Calculated properties

* YFePdGe2 (space group I-4m2, no. 119): r2SCAN meta-GGA field gradient Vzz (Y) -1.58 ×10²¹ V/m², field gradient's asymmetry (Y) 0.26, field gradient Vzz (Fe) -3.96 ×10²¹ V/m², field gradient's asymmetry (Fe) 0.31, field gradient Vzz (Pd) 1.33 ×10²¹ V/m², field gradient's asymmetry (Pd) 0.35
* NaPtUS3 (space group Cmcm, no. 63): r2SCAN meta-GGA electrons per atom (filled shells, Pt 5d) 8.9, band centre from the valence band top (filled shells, Pt 5d) -2.52 eV, electrons per atom (filled shells, U 6d) 2.7, electrons per atom (filled shells, U 5f) 2.9, band centre from the valence band top (filled shells, U 5f) -0.98 eV, electrons per atom (filled shells, S 3p) 4.4
* Cu6GaSn (space group P-6m2): r2SCAN meta-GGA field gradient Vzz (Ga) -1.03 ×10²¹ V/m², field gradient's asymmetry (Ga) 0.00, quadrupole coupling size (Ga) 4.26 MHz, highest NQR line (Ga) 2.13 MHz
* Ca3C3Te (space group P-6m2, no. 187): r2SCAN meta-GGA electron density of states mass 2.7 m_e, effective density of conduction states at 300 K 1.1e+20 per cm³, distance to the next conduction band 0.93 eV, hole mass 0.55 m_e, hole density of states mass 0.84 m_e, effective density of valence states at 300 K 1.9e+19 per cm³
* Ni4ZnSn (space group C2/m, no. 12): r2SCAN meta-GGA unscreened plasma energy of free electrons 5.25 eV, least unscreened plasma energy over polarisations 4.66 eV, lowest plasmon 16.44 eV, plasmonic quality −ε1/ε2 at 633 nm 0.50, sunlight absorbed by an opaque piece 38 %, daylight through a 10 nm film 38 %
* Tl3Y2NpTe6 (space group C2/m): r2SCAN+rVV10 formation energy -1.17 eV per atom
* Ca3RhCu (space group Pmmn): r2SCAN meta-GGA elastic constant (C11) 71.5 GPa, elastic constant (C12) 35.4 GPa, elastic constant (C13) 36.6 GPa, elastic constant (C22) 47.0 GPa, elastic constant (C23) 12.1 GPa, elastic constant (C33) 61.4 GPa
* Pd2PtIn (space group Pmmn, no. 59): r2SCAN meta-GGA nearest neighbours (Pd–Pt) 2.77 Å, nearest neighbours (Pd–In) 2.79 Å
* KMnTiCl6 (space group C2/c, no. 15): HSE06 hybrid DFT sizes of the largest moments within atomic spheres (Mn) 4.49 μB, sizes of the largest moments within atomic spheres (Ti) 0.84 μB
* BiMgF6 (space group P-31c, no. 163): r2SCAN meta-GGA quadrupole coupling size (Mg) 1.74 MHz, highest NQR line (Mg) 0.521 MHz, field gradient Vzz (F) 12.8 ×10²¹ V/m², field gradient's asymmetry (F) 0.16
* SrCaCuSi3 (space group Fmmm, no. 69): r2SCAN meta-GGA interband ε2 (3 eV) 13, interband ε2 (5 eV) 7.2
* C6H6CdINO3 (space group P-1, no. 2): r2SCAN+rVV10 volume 12.6 Å³ per atom [expt.: volume = 13.09 Å³/atom (296 K, diffraction)]
* BaPt2In5 (space group Immm, no. 71): r2SCAN meta-GGA colour CIELAB (L*) 83, colour CIELAB (a*) 0.00, colour CIELAB (b*) 5, colour CIELAB (C*) 5
* YNi2P2 (space group I4/mmm, no. 139): r2SCAN meta-GGA colour CIELAB (L*) 72, colour CIELAB (a*) 1, colour CIELAB (b*) 0.00, colour CIELAB (C*) 1
* LaRhP (space group P2_13, no. 198): r2SCAN meta-GGA states at the Fermi level per eV per atom of its element (La 5d) 0.47, states at the Fermi level per eV per atom of its element (La 4f) 0.056, states at the Fermi level per eV per atom of its element (Rh 4d) 0.39, states at the Fermi level per eV per atom of its element (P 3p) 0.21
* Li4Ba2InBi3 (space group P-4m2, no. 115): r2SCAN+rVV10 net magnetic moment 0.08 μB per atom
* Rb6Au2S (space group Pnnm, no. 58): r2SCAN meta-GGA mean Bader basin volume (Rb) 51.0 Å³, mean Bader basin volume (Au) 66.3 Å³, mean Bader basin volume (S) 51.9 Å³
* Ni3ZnSi2 (space group P1, no. 1): r2SCAN meta-GGA resistivity times mean free path along worst axis 22.3 ×10⁻¹⁶ Ω m²
* La3Fe2Ga3 (space group C2/m, no. 12): r2SCAN meta-GGA electrons per atom (filled shells, La 5d) 2.2, band centre from the Fermi level (filled shells, La 5d) -2.02 eV, electrons per atom (filled shells, La 4f) 0.2, band centre from the Fermi level (filled shells, La 4f) -1.24 eV, electrons per atom (filled shells, Fe 3d) 6.8, band centre from the Fermi level (filled shells, Fe 3d) -2.28 eV
* TaWO4 (space group Cmmm, no. 65): r2SCAN+U electron mass (along b) 0.52 m_e, electron mass (along c) 0.60 m_e
* Rb3Li2F5 (space group I4/mmm, no. 139): r2SCAN meta-GGA mean electron effective mass 0.58 electron masses
* C7H11LaN10O6 (space group I2_12_12_1, no. 24): r2SCAN+rVV10 shifted to the HSE06 gap refractive index at 589 nm (along a) 1.73, refractive index at 589 nm (along b) 1.90, refractive index at 589 nm (along c) 1.63
* FeIr (space group Cm, no. 8): r2SCAN meta-GGA (remark: metallic, and in good metals electrons carry most of the heat) bulk over shear modulus 2.19, longitudinal sound speed 4.94 km/s, transverse sound speed 2.63 km/s, mean sound speed 2.94 km/s, Debye temperature 370 K, minimum lattice thermal conductivity 1.0 W/(m K)
* Ba2PdCl6 (space group P2_1/c, no. 14): HSE06 hybrid DFT computed band gap 3.30 eV